First-principles data

ThSi2-type barium digermanide by BLYP → formation energy -0.50 eV/atom
ruthenium vanadium silicide (Ru2VSi) (No. 225) by rev-vdW-DF2 → formation energy -0.54 eV/atom
Zr5Pb3 intermetallic (No. 193) by PBEsol → formation energy -0.33 eV/atom; vs lab value: formation enthalpy = -404.8 kJ/mol (high-temperature direct synthesis calorimetry)
Zn3As2 (trizinc diarsenide) (No. 137) by vdW-DF-cx → formation energy -0.10 eV/atom; vs lab value: formation enthalpy = -136 kJ/mol
manganese(II) aluminate spinel by vdW-DF-cx → formation energy -2.69 eV/atom; vs lab value: formation enthalpy = -2100 kJ/mol (298 K)
fluorite-type cobalt disilicide (No. 225) by revPBE → formation energy -0.43 eV/atom; vs lab value: formation enthalpy = -103 kJ/mol
CeSn3 intermetallic (No. 221) by r2SCAN → formation energy -0.54 eV/atom; vs lab value: formation enthalpy = -49.08 kcal/mol (AuCu3 type, 298 K, DTA)
AlN (F-43m) by vdW-DF2 → formation energy -1.60 eV/atom; vs lab value: AlN (P63mc): formation enthalpy = -76.47 kcal/mol (single crystal, 298.15 K, direct nitridation calorimetry)
SbSeI (antimony selenide iodide) (No. 62) by PBE+D3 → formation energy -0.33 eV/atom; vs lab value: formation enthalpy = -77.31 kJ/mol (powder, 298 K, electromotive force)
PrB6 (Pm-3m) by revPBE → formation energy -0.47 eV/atom
CsCl-type IrSc by rVV10 → formation energy -1.06 eV/atom; vs lab value: formation enthalpy = -180 kJ/mol (give or take 0.031, by direct synthesis calorimetry)
C16 Zr2Ni (I4/mcm) by RPBE → formation energy -0.32 eV/atom; vs lab value: formation enthalpy = -93.5 kJ/mol, or -0.323 eV per atom (by direct synthesis calorimetry)